Computed values

With MACE-MPA-0 (machine-learned potential), we obtain for a (100) slab of titanium cobalt gold germanide (Ti2CoAuGe2) (Pmn2_1, No. 31) (d_slab = 7.6 Å) a surface formation energy of 1.52 J m⁻².
Calculations on orthorhombic Ca2Ge with r²SCAN yield a unit-cell parameter a of 7.658 Å, a cell parameter along the b axis of 4.840 Å, a cell parameter along the c axis of 9.022 Å, a ρ_calc of 3.035 g/cm³, an avg. NN distance rNN of 3.032 Å and a minimum atomic pair distance r_min of 2.995 Å. Experimentally, Ca2Ge (Pnma) has a = 7.734, b = 4.834, c = 9.069 Å (diffraction, on the paper's own axes).